1. tetragonal ordered SnS₀.₂Te₀.₈ (I4/mmm, no. 139): PET-OMAD-S (machine-learned potential) C44 8.54 GPa
2. hexagonal SnC (P6₃mc, no. 186), P63mc symmetry prior to optimization: r2SCAN meta-GGA lattice parameter along the a axis 3.568 Å, unit cell dimension c 17.49 Å, calculated density 6.753 g/cm³, average distance from each atom to its closest neighbor 2.185 Å, minimum distance from Sn to any other atom 2.184 Å
3. rhombohedral PbGeCSi (R3m, no. 160), 4 GPa: revPBE average DOS within approximately ±0.2 eV of the Fermi level 0.374 states/eV per atom, average band velocity magnitude at EF 9.110 10⁵ m/s
4. cubic CoCuAl₂ (Fm-3m, no. 225), fixed RhCuAl₂ cell: SCAN net spin moment 0.33 Bohr magnetons per atom
5. tetragonal ordered Hf₀.₈Ti₀.₂N (I4/mmm, no. 139): DFT (PBE) average DOS within approximately ±0.2 eV of the Fermi level 0.349 states/eV per atom
6. α-quartz SiO₂, +1.6% (0001) biaxial strain, out-of-plane dimension fixed: r2SCAN meta-GGA energy relative to the unstrained structure 1.271 meV/atom, average in-plane normal stress (+ tensile, − compressive) 1.426 GPa
7. A-type Y2O3 (P-3m1), +0.5% biaxial strain in the (0001) plane: HSE06@PBE calculated electronic band gap 5.86 eV [lab value: unstrained Y2O3 (Ia-3): band gap = 5.6 eV (approximate)]
8. tetragonal InGa₂As₃ (I-4m2, no. 119): DFT (PBEsol) lattice parameter along the a axis 4.101 Å, unit cell dimension c 17.46 Å, calculated density 5.417 g/cm³, average distance from each atom to its closest neighbor 2.491 Å
9. rhombohedral ordered InP₀.₆As₀.₄ (R3m, no. 160): PET-OMat-S (machine-learned potential) (remark: without LO-TO splitting) top zone-centre optical mode 308 cm⁻¹
10. tetragonal Cd₄SnSiO₈ (I-4, no. 82): DFT (PBEsol) calculated electronic band gap 0.96 eV
11. rhombohedral Hf₂ZrCr₂N₅ (R3m, no. 160): MACE-MPA-0 (machine-learned potential) (remark: without LO-TO splitting) top zone-centre optical mode 474 cm⁻¹
12. trigonal KLiCu₂Te₂ (P-3m1, no. 164): DFT (PBEsol) ΔHf -0.55 eV per atom
13. tetragonal SrTiO₃, (001) in-plane biaxial strain of -0.75%: rigid-ion Morse (force field) (remark: doubtful) cell volume per atom 12.0 A^3/atom [lab value: unstrained SrTiO3 (I4/mcm): volume = 11.84 Å³/atom (diffraction)]
14. monoclinic TiGe₃O₈ (C2/m, no. 12): DFT (PBE) static dielectric constant ε0 28.8
15. Hf4TiGeSi2O16 (P-4m2): DFT-LDA calculated electronic band gap 4.16 eV
16. hexagonal TiMoS₄ (P-6m2, no. 187), 2 GPa: r²SCAN+rVV10 DOS at the Fermi level 0.206 states/eV per atom
17. CsCl-type InLa (Pm-3m, no. 221): r2SCAN meta-GGA calculated density 6.792 g/cm³, average distance from each atom to its closest neighbor 3.428 Å, lattice parameter along the a axis 3.958 Å, mean distance d_avg of the 8 nearest atoms from the In site 3.428 Å [lab value: a = 3.985 Å (CsCl type, 298 K)]
18. monoclinic GeSi₂N₄ (Pm, no. 6), 3 GPa: HSE06@PBE calculated direct band gap 5.525 eV
19. monoclinic CoNi₂Pd (P2/m, no. 10): DFT (PBEsol) net spin moment 0.89 Bohr magnetons per atom
20. BaMnO2 (R-3m): DFT (PBE) net spin moment 1.25 Bohr magnetons per atom
21. rhombohedral InAlPAs (R3m, no. 160), (0001) in-plane biaxial strain of +1%: DFT (PBEsol) energy relative to the unstrained structure 2.076 meV/atom, average in-plane normal stress (+ tensile, − compressive) 1.385 GPa
22. monoclinic CoPt₄Pd₃Si₈ (Pm, no. 6), ε_[100] = +3.6%, uniaxial: DFT (PBEsol) average DOS within approximately ±0.4 eV of the Fermi level 0.263 states/eV per atom, energy relative to the unstrained structure 10.03 meV/atom, longitudinal stress in uniaxial tension (+) or compression (−) 6.079 GPa
23. tetragonal ordered CdS₀.₅Se₀.₅ (P-4m2, no. 115), (001) in-plane biaxial strain of +3%: HSE06@PBE calculated electronic band gap 1.51 eV
24. RuCoNi2Si8 (P4mm): DFT (PBE) lattice parameter along the a axis 3.835 Å, unit cell dimension c 11.12 Å, calculated density 5.096 g/cm³, average distance from each atom to its closest neighbor 2.339 Å
25. BiSbS₃, nanosheet, isotropic in-plane strain of +2.4%: DFT-LDA (remark: without LO-TO splitting) top zone-centre optical mode 265 cm⁻¹
26. orthorhombic MnCoPtNi (Pmmm, no. 47), (100) in-plane biaxial strain of -2.25%: DFT (PBEsol) (remark: doubtful) average DOS within approximately ±0.2 eV of the Fermi level 1.084 states/eV per atom, degree of spin polarisation around EF 30.76 %, energy relative to the unstrained structure 14.62 meV/atom
27. scheelite SrWO4 (I41/a): rVV10 direction-averaged hole mass mh (harmonic mean) 2.429 mₑ
28. tetragonal Sn₂ZrTiO₄S₂ (I4mm, no. 107): DFT (PBE) (remark: doubtful) electron band mass 1.13 mₑ
29. monoclinic Ba₂LaNbO₆ (C2/m, no. 12), (001) in-plane biaxial strain of -3.6%: DFT (PBE) (remark: doubtful) electron band mass 0.80 mₑ
30. B2 RhFe (Pm-3m, no. 221): AM05 average DOS within approximately ±0.2 eV of the Fermi level 0.921 states/eV per atom, average band velocity magnitude at EF 3.096 10⁵ m/s, degree of spin polarisation around EF -77.04 %, maximum atom-resolved spin moment 3.193 μ_B [lab value: ordered moment = 3.3 μB (for Fe, neutron diffraction)]
31. rhombohedral AlB₄N₄P (R3m, no. 160): DFT (PBE) cell volume per atom 8.0 A^3/atom
32. monoclinic Zn₂GaAl₃O₈ (Cm, no. 8), (001) in-plane biaxial strain of -0.75%: DFT (PBE) energy relative to the unstrained structure 0.959 meV/atom, average in-plane normal stress (+ tensile, − compressive) -1.791 GPa